Crystal; Symmetry; System; Functional; D(E) averaged from about 0.2 eV below to about 0.2 eV above EF [states/eV per atom]; Average Fermi velocity [10⁵ m/s]; Spin polarization ratio near the Fermi energy [%]; Maximum local spin moment [Bohr magnetons]; experimental value
Co2FeAl; Fm-3m; -3.6% uniaxial strain along [001], other dimensions held; MVS; 0.450; 4.591; -25.61; 2.946; CoFe0.5Al0.5 (Pm-3m): ordered moment 2.68 μB (film, 10 nm, for Fe, 300 K, XMCD sum rules)